Within r2SCAN, BaScO2(OH) [Pm] is found to have a volume of 13 Å³ per atom.
Within vdW-DF3-opt2, BiAs [R3m] is found to have a mass density of 8.39 g/cm^3, a signed distance to the hull of all other phases (positive above) of -34 meV per atom and a DOS at the Fermi level of 0.03 per eV per atom.
ScGa3Al2 [P4/mmm] was studied in r2SCAN, where its formation energy from the elements equals -0.3 eV per atom.
BaCu2SnSe4 [Ama2] was studied in r2SCAN, where its formation energy from the elements equals -0.9 eV per atom.
NH4GeBr3 [R3m] was studied in HSE06, where its calculated band gap equals 1.7 eV.
CuZrTaSe5 [Cmc21] was studied in r²SCAN+rVV10, where its net magnetization equals 0.0 μB/atom.
InSbO3 [R3m] was studied in HSE06, where its calculated direct band gap equals 4.94 eV and its calculated Eg^SOC equals 4.18 eV.
LiNiO2 [C2/m] was studied in a learned potential, Reuss's bound at 300 K, on a structure that the potential relaxed and DFT didn't, where its Reuss bulk modulus at room temperature from a machine-learning interatomic potential equals 124.5 GPa.
CsKCl2F2 [P4/mmm] (treated as non-magnetic) was studied in r2SCAN, where its mass density equals 3.01 g/cm^3 and its cohesive energy (E_coh) equals 2.96 eV per atom.
Within strained cells' stresses (r²SCAN), Li6BeO4 [Cmcm] (temperature: 300, bands: hse06, carriers: holes, doping: 19) is found to have a longitudinal modulus CL as entered in AMSET of 195 GPa.
Mg5Ga3 [C2/m] was studied in r2SCAN, where its formation energy from the elements equals -0.1 eV per atom.
HgPtO2 [R-3m] was studied in optB86b-vdW, where its net magnetization equals 0.0 μB/atom.
Within r²SCAN+rVV10, LaZnAsTe [R3m] is found to have a lowest optical phonon frequency at Γ of 49 cm⁻¹ and a maximum vibrational wavenumber of 230 cm⁻¹.
LuAgTe2 [Cc] was studied in r²SCAN+rVV10, where its net magnetization equals 0.0 μB/atom.
Within r2SCAN, Hf3SnC2 [P63/mmc] is found to have a calculated band gap of 0.0 eV.
NbPd [P4/mmm] was studied in anisotropic Eliashberg theory in r²SCAN, where its Tc (anisotropic Eliashberg, r2SCAN) equals 2.9 K. Experiment gives NbPd (CrFe type (tetragonal), P42/mnm) a superconducting temperature of 2 K.
Within r2SCAN, Ag2SrSnS4 [I222] is found to have a net magnetization of 0.0 μB/atom.
Within GW (G₀W₀@r²SCAN), KGe3TaO9 [P-6c2] is found to have a calculated band gap of 6.6 eV.
YMnH8 [Fm-3m] was studied in PBEsol, where its formation energy from the elements equals -0.2 eV per atom.
Within r2SCAN, Zr2CSe MAX phase is found to have a ρ(300 K) of 18 μΩ cm. As measured, it has a resistivity of 157 μΩ cm (211 MAX phase, hexagonal, ceramic, 98.3% dense, 293.15 K, four-probe).
Within r2SCAN, Cs2PoO3 [P21/c] is found to have a mass density of 5.70 g/cm^3, a signed distance to the hull of all other phases (positive above) of -85 meV per atom and a cohesive energy (E_coh) of 3.45 eV per atom.
Within r²SCAN+D4, TiTaSe4 [P2/m] is found to have a volume of 22 Å³ per atom.
Within r2SCAN, MgH2 [I41/amd] is found to have a net magnetization of 0.0 μB/atom.
CsRbBr6 [P21] was studied in r²SCAN with independent particles and HSE06's gap, at 589 nm, where its Δn at 589 nm (for hν < direct Eg) equals 1.079 and its refractive index n at 589 nm (below the direct band gap) equals 2.19.